Formula & Space group & System & measured & Theory & Remark & Result \\
\hline
tetragonal Co$_5$Ga$_4$Al intermetallic & No. 123 & +0.75% uniaxial strain along [110] & - & r2SCAN+rVV10 & doubtful: the average over energy may be far from the value at the Fermi level itself, and can even change the other way & density of states N(E) averaged over approximately E$_F$ ± 0.2 eV 0.548 states/eV per atom \\
monoclinic PtReS$_2$Se$_2$ & No. 8 & - & - & optB88-vdW & - & density of states N(E) averaged over approximately E$_F$ ± 0.2 eV 0.651 states/eV per atom \\
rhombohedral tantalum cobalt nickel silicide Ta$_2$CoNiSi$_2$ & No. 166 & - & - & r²SCAN & - & density of states N(E) averaged over approximately E$_F$ ± 0.2 eV 0.756 states/eV per atom \\
orthorhombic Fe$_2$PtPd$_3$Ir$_2$ intermetallic & No. 47 & - & - & r²SCAN & - & density of states N(E) averaged over approximately E$_F$ ± 0.2 eV 0.741 states/eV per atom; spin polarization around the Fermi energy 17.81 %; largest local magnetic moment (spin contribution) 3.435 μB \\
hexagonal zirconium germanide ZrGe$_2$ & No. 180 & - & - & PBEsol & - & density of states N(E) averaged over approximately E$_F$ ± 0.2 eV 0.419 states/eV per atom; VRH shear modulus G 91.63 GPa; VRH-averaged elastic modulus E 220.7 GPa; elastic stiffness constant C$_{11}$ 254.0 GPa; elastic stiffness constant C$_{12}$ 55.26 GPa; elastic stiffness constant C$_{13}$ 44.77 GPa \\
SnSTe & P2/m & - & - & SCAN+rVV10 & - & density of states N(E) averaged over approximately E$_F$ ± 0.2 eV 0.200 states/eV per atom \\
L12 Fe$_3$Ge & - & +2% uniaxial strain along [001] & unstrained Fe3Ge (Pm-3m): ordered moment = 2.2 μB (for Fe, magnetization and Mossbauer spectroscopy) & r²SCAN & - & density of states N(E) averaged over approximately E$_F$ ± 0.2 eV 0.394 states/eV per atom; average Fermi velocity 5.327 10⁵ m/s; spin polarization around the Fermi energy 7.09 %; largest local magnetic moment (spin contribution) 2.723 μB \\
tetragonal hafnium nickel silicide HfNi$_2$Si$_2$ & No. 139 & -1.5% uniaxial strain along [100] & - & HSE06 & - & density of states N(E) averaged over approximately E$_F$ ± 0.2 eV 0.324 states/eV per atom \\